DFT results

At the DFT-PBEsol level, In<sub>4</sub>C<sub>3</sub> (space group R-3m, rhombohedral) shows a C<sub>33</sub> of 167.3 GPa, a C<sub>44</sub> of 53.27 GPa, a Hill-averaged Poisson ratio of 0.277, a polycrystalline longitudinal sound velocity of 5.081 km/s, a shear sound speed (polycrystalline) of 2.820 km/s and an elastic Debye temperature θ<sub>D</sub> of 365.7 K.

At the DFT-r2SCAN level, Ru<sub>2</sub>Fe<sub>2</sub>Ti<sub>2</sub>ZrHf (space group P-4m2, tetragonal) shows a wavenumber of the lowest-lying optical phonon at the Brillouin zone centre (negative if imaginary) of 108.2 cm^-1.

At the SevenNet-l3i5 (machine-learned potential) level, Ta<sub>2</sub>NiGe<sub>2</sub> (space group C2/m, monoclinic) shows a cell volume per atom of 15.4 Å^3/atom.

According to TASK, layered lithium niobite (-3.6% uniaxial deformation along [11-20], cell otherwise fixed) has a hole conductivity effective mass (directional harmonic mean) of 0.698 m_e.

According to DFT-r2SCAN, lanthanum pyrosilicate (La<sub>2</sub>Si<sub>2</sub>O<sub>7</sub>) (space group C2/m, monoclinic) has a cell volume per atom of 14.7 Å^3/atom. Measurements on La2Si2O7 (P-1) find a volume of 13.17 Å³/atom (diffraction).

According to MACE-MPA-0 (machine-learned potential), RhIn2 (space group I4/mcm) has a cell volume per atom of 20.7 Å^3/atom.

According to optB88-vdW, Co<sub>2</sub>ZrMg (space group Fm-3m, cubic) ((110) in-plane biaxial strain of +3%) has a calculated bandgap energy of 0.00 eV.

At the DFT (LDA) level, RuCr<sub>3</sub>Ta<sub>2</sub> (space group R-3m, rhombohedral) shows an electronic density of states near the Fermi level (within about 0.2 eV) of 1.466 states/eV per atom.